DFT results

With RPA@r2SCAN, we obtain for cubic ScRhSe (space group F-43m, #216) a formation energy of -1.08 eV per atom.
Calculations on tetragonal Mn3Pb (space group P4mm, #99) (lattice parameters set to Mn3Sn values) with PBEsol yield a mean distance to the nearest neighbour of 2.582 Å and a mean distance from the Pb site to its 12 nearest neighbours of 2.696 Å.
Calculations on tetragonal Sr2P (space group I41/amd, #141) with r2SCAN+SOC yield a formation energy of -0.98 eV per atom.
With GFN1-xTB (tight binding), we obtain for rhombohedral SnSi3 (space group R3m, #160) a volume of 24.1 Å³ per atom.
Calculations on cubic TiCoCuIn (space group F-43m, #216) with HSE06 yield a formation energy of 0.01 eV per atom.
Calculations on rhombohedral ScInS2 (space group R-3m, #166) (biaxial ε_∥ = -1%, (0001) plane) with MS2 yield a calculated smallest direct gap of 1.575 eV.
Calculations on orthorhombic HfZrSe10 (space group Amm2, #38) with optB88-vdW yield a volume of 26.8 Å³ per atom.
With r2SCAN, we obtain for trigonal In3AsSb2 (space group P3m1, #156) a volume of 33.0 Å³ per atom.
With PBEsol, we obtain for tetragonal NiPtCu8 (space group P4/m, #83) (biaxial ε_∥ = +1.6%, (001) plane) a volume of 11.7 Å³ per atom.
With PBEsol, we obtain for tetragonal Cu2ZnGeTe4 (space group I-42m, #121) a lowest optical phonon at the zone centre (negative if imaginary) of 51.39 cm⁻¹, a mean lattice thermal conductivity at 300 K of 10.47 W/(m K), a lattice thermal conductivity across the c axis at 300 K of 10.92 W/(m K), a lattice thermal conductivity along the c axis at 300 K of 9.562 W/(m K) and a mean lattice thermal conductivity at 300 K with a single isotope of each element of 10.77 W/(m K). Measurements on it find a thermal conductivity of 3.8 W/(m K) (295 K, less the electrons' part, room-temperature lattice conductivity).
Calculations on L12 PtPd3 (biaxial ε_∥ = -2%, (001) plane) with EAM (force field) yield a lowest optical phonon at the zone centre (negative if imaginary) of 111.4 cm⁻¹.
With PBEsol, we obtain for orthorhombic VMoNbC3 (space group Imm2, #44) a longitudinal speed of sound in a polycrystal of 8.865 km/s, a transverse speed of sound in a polycrystal of 5.132 km/s and an elastic Debye temperature of 787.1 K.
Calculations on tetragonal potassium yttrium tetrafluoride (space group P4/mmm, #123) with PET-MAD-S 1.6 (machine-learned potential) yield an elastic constant C44 of 27.66 GPa, a Poisson's ratio (Hill average) of 0.277, a longitudinal speed of sound in a polycrystal of 5.691 km/s, a transverse speed of sound in a polycrystal of 3.162 km/s and an elastic Debye temperature of 423.2 K.
Calculations on cubic La2AgSi (space group Fm-3m, #225) with BLYP yield a formation energy of -0.42 eV per atom.
With MACE-MPA-0+D3(BJ) (machine-learned potential), we obtain for orthorhombic Sr3CaSO3 (space group Amm2, #38) a volume of 18.5 Å³ per atom.
Calculations on tetragonal magnesium germanium arsenide (space group I-42d, #122) with PBEsol yield a volume of 24.6 Å³ per atom.